First-principles data

Task: estimate the r2SCAN result for Ta2O3F4 in No. 127.
Answer: mean atomic volume 12.9 A^3/atom

Task: estimate the r2SCAN+rVV10 result for the mercury gold niobium fluoride Hg2AuNbF6 in No. 162.
Answer: mean atomic volume 15.3 A^3/atom

Task: estimate the r2SCAN+rVV10 result for K3BH4 in No. 156.
Answer: mean atomic volume 27.6 A^3/atom

Q: What does r2SCAN give for the molybdenum nickel phosphide Mo5Ni3P4 in No. 6?
A: The mean atomic volume is 12.8 A^3/atom.

Task: estimate the rev-vdW-DF2 result for Hg3SiF6 in No. 10.
Answer: mean atomic volume 17.7 A^3/atom

Task: estimate the r2SCAN+rVV10 result for diyttrium trichloride in No. 12.
Answer: mean atomic volume 25.6 A^3/atom

Task: estimate the r2SCAN result for the Li-Mg-Ir compound Li2MgIr in No. 215.
Answer: mean atomic volume 14.6 A^3/atom

Task: estimate the r2SCAN+rVV10 result for α-cuprous tetrachloroaluminate.
Answer: mean atomic volume 23.4 A^3/atom
Experimentally, CuAlCl4 (Pna21) has a volume of 25.06 Å³/atom (293 K, diffraction).